compound, space group, case, theory, remark, result, observed
TaW4N5, Cm, "neutral Ta-on-W antisite (site 1 of 2), 30-atom cell", HSE06, -, average DOS within approximately ±0.4 eV of the Fermi level 0.359 states/eV per atom, -
MgZn2Te3, No. 119, "(100)-oriented surface, 8.7 Å thick film", r2SCAN+D4, -, surface energy γ 0.41 J m-2, -
Zr5In3, No. 69, "(110)-oriented surface, 10.2 Å thick film", HSE12, doubtful: it includes the strain energy of another functional's geometry, surface energy γ 1.52 J m-2, -
CdHgTe2, No. 43, -, TASK, -, theoretical band gap Eg 0.73 eV, -
TiPd2Sn, I4/mmm, "(100) surface, 4.3 Å film", HSE06, -, theoretical band gap Eg 0.00 eV, -
HfNbTe4, No. 164, "Bi_Nb, 1 in every 4 substituted", HSE06+D3(BJ), -, average DOS within approximately ±0.4 eV of the Fermi level 0.286 states/eV per atom, -
Sn2SiGeTe6, No. 157, -, PET-OMAD-S (machine-learned potential), doubtful: it includes the strain energy of another functional's geometry, E_f -0.12 eV atom⁻¹, -
In7P3As4, No. 44, "Cu_i[0], 28-atom simulation cell, with respect to the elemental phases", r²SCAN, doubtful, defect formation energy 1.73 eV, -
LaMnAl3, No. 221, "Al_La[0], 40-atom simulation cell, with respect to the elemental phases", PBEsol, -, defect formation energy 3.42 eV, -
L12 Au3Cu, -, "Co_Au, 1 in every 24 substituted", r²SCAN, -, substitution energy 0.49 eV, -
FeTa2S6, No. 12, "V_Ta[0], 27-atom simulation cell, with respect to the elemental phases", HSE06, doubtful: it includes the strain energy of another functional's geometry, defect formation energy 6.36 eV, -
CaLa3Pt8, No. 160, "V_Pt[0] (site 2 of 4), calculated in a cell of 48 atoms", r2SCAN+D3(BJ)-ATM+SOC, -, average DOS within approximately ±0.4 eV of the Fermi level 0.510 states/eV per atom, -
Ge5Se2Te3, No. 8, -, r²SCAN, -, theoretical widest gap in the density of states around EF 0.629 eV; theoretical E_gap (HOMO-LUMO) 0.629 eV, -
Nb3Ru, No. 223, "Ta_Nb, 1 in every 24 substituted", r²SCAN, -, a-axis length 5.142 angstrom; mean distance between the dopant and its 14 nearest neighbours 2.984 angstrom; volumetric strain based on volume per atom -0.017 %, -
argutite (GeO2), -, "Pt_Ge, 1 in every 8 substituted", HSE06, -, theoretical widest gap in the density of states around EF 3.541 eV; theoretical E_gap (HOMO-LUMO) 3.541 eV, "undoped GeO2 (rutile, P42/mnm): band gap 4.68 eV"
LaY2Ni4Zn2, C2/m, "Sc substituting for Y, 1 in 8", r²SCAN, -, a-axis length 9.705 angstrom; cell parameter along the b axis 4.141 angstrom; c-axis length 8.092 angstrom; mean distance between the dopant and its 13 nearest neighbours 3.041 angstrom; volumetric strain based on volume per atom -1.002 %, -
RbLiZnO2, No. 12, "S_O (3-fold site), x_S = 12.5%", r2SCAN+D4, -, theoretical widest gap in the density of states around EF 2.864 eV; theoretical E_gap (HOMO-LUMO) 2.864 eV, -
Zr2Sn2S7Se, No. 6, "ultrathin sheet, 2-layer-thick film", rVV10, doubtful, conduction band minimum below the vacuum level 6.33 eV, -
Nb4VTl, No. 38, -, HISS+SOC, -, mean atomic volume 17.7 Å^3/atom, -
FeCo2Ga, No. 225, "Ti_Ga, 1 in every 8 substituted", PBEsol+DMFT, -, max. long-lived d moment (PM state) 2.630 μB; maximum short-time (τ = 0) d-shell moment 2.817 μB, -
Ba2LaN2, No. 12, -, vdW-DF-cx, -, theoretical band gap Eg 0.00 eV, -
AgGaSSe, I212121, "Cd substituting for Ag, 1 in 10", HSE06, -, theoretical widest gap in the density of states around EF 1.602 eV; theoretical E_gap (HOMO-LUMO) 0.000 eV, "AgGaSSe (alloy, I-42d): band gap 2.33 eV (nanostructure, UV-vis absorption edge extrapolation)"
TaNb3W4, No. 107, -, PET-OMat-S (machine-learned potential), -, mean atomic volume 17.1 Å^3/atom, -
Rh2Al2Ge, No. 12, -, OFR2, -, average DOS within approximately ±0.4 eV of the Fermi level 0.425 states/eV per atom, -